Computed values

Zr3N4 (R-3m) (+1.6% biaxial strain in the (0001) plane) was studied in PET-OMAD-S (machine-learned potential), where its volume per atom equals 12.2 Å3/atom. In the lab, unstrained Zr3N4 (I-43d) shows a volume of 10.94 Å³/atom (diffraction).